Simulation summary

1. Pd$_{5}$Sn$_{3}$ [Cmmm]: r2SCAN shear modulus 34 GPa, Young's modulus 93 GPa
2. scheelite-type ErVO$_{4}$, interstitial C atom (C$_\text{i}$): r2SCAN, against HSE06's band edges (remark: 4f levels left out) defect's donor level, below the conduction-band bottom 0.15 eV, defect's deepest level, from the nearer band edge 1.85 eV
3. TiPd$_{2}$Al$_{3}$(0 0 1) slab [P4/mmm]: r2SCAN surface energy 2.0 J/m²
4. Sr$_{2}$NdBiO$_{6}$ [P2$_{1}$/c]: r2SCAN+rVV10 volume 15 Å³ per atom; vs observed: volume = 15.40 Å³/atom (diffraction)
5. BaCa$_{2}$Sn$_{2}$O$_{7}$ [Cmc2$_{1}$]: DD-r2SCANH with spin-orbit coupling computed band gap 4.9 eV
6. Ag$_{18}$Bi$_{5}$PtSe$_{18}$ [P1]: r2SCAN+rVV10 magnetic moment 0.0 μB per atom
7. In$_{2}$AlP$_{3}$ [Imm2]: HSE06 computed band gap 2.1 eV
8. MnPt$_{3}$B [Pm$\bar{3}$m]: r2SCAN largest atomic moment 4.51 μB, magnetisation 0.00 T, size of the spin polarisation at Fermi level 0.00 %, lead of parallel spins over the best other order -32 meV per magnetic atom
9. La$_{3}$AlO [Pm$\bar{3}$m]: r2SCAN+rVV10 volume 25 Å³ per atom
10. HfTi2 [P6/mmm], (10-11) surface: r2SCAN (remark: on (10−11), with the saddle 0.84 eV below the gas) barrier to splitting gaseous H2O in r2SCAN 0.00 eV
11. Na2GeO3 [Cmc21]: HSE06 volume 14 Å³ per atom; vs observed: volume = 13.83 Å³/atom (diffraction)
12. Lu$_{7}$Y$_{8}$CoO$_{16}$(O$_{2}$)$_{8}$ [Cm]: r2SCAN (remark: the magnetic order is undecided) largest atomic moment 2.93 μB, magnetisation 0.08 T, lead of parallel spins over the best other order 0.0 meV per magnetic atom
13. La4Sb3 [I-43d]: r2SCAN density 6.65 g/cm³, energy above competing phases 8 meV/atom, cohesive energy 4.67 eV/atom, states at Fermi level 1.18 per eV per atom
14. CaMgGe [Pnma]: r2SCAN energy of the cheapest swap of two unlike atoms 1.24 eV
15. W$_{23}$Rh$_{48}$Ge [Pm]: r2SCAN volume 14 Å³ per atom
16. Mg2Ge2As3P [C2], interstitial H: the study of a defect (r2SCAN, against HSE06's band edges) defect's formation energy in mid-gap, under the growth that favours it 1.56 eV
17. Rh$_{36}$IrSn$_{23}$ [R3]: PBEsol shear modulus 46 GPa, Young's modulus 126 GPa
18. cubic perovskite KNiF$_{3}$: r2SCAN bulk modulus 86 GPa; vs observed: bulk modulus = 85.1 GPa (adiabatic)
19. PbSnTeSe [R3m], (11-20) surface: RPBE (remark: relaxed again to a volume 10% larger than its try's) adsorption energy of H by RPBE 1.09 eV
20. NaTbSi$_{2}$O$_{6}$ [P$\bar{1}$]: HSE06 volume 14 Å³ per atom
21. Zr$_{2}$S [P6$_{3}$/mmc]: r2SCAN density 5.81 g/cm³, energy above competing phases 21 meV/atom, cohesive energy 6.01 eV/atom, states at Fermi level 0.36 per eV per atom
22. BiAl(BO3)2 [R-3]: r2SCAN electronic permittivity by r2SCAN 3.92
23. Ta$_{2}$Cr$_{3}$Si(10$\bar{1}$2) slab [P6$_{3}$/mmc], spin polarization neglected: r2SCAN surface energy 3.5 J/m²
24. Pr$_{2}$Pd$_{21}$P$_{6}$ [Fm$\bar{3}$m]: r2SCAN density 9.94 g/cm³, energy above competing phases -32 meV/atom, states at Fermi level 0.28 per eV per atom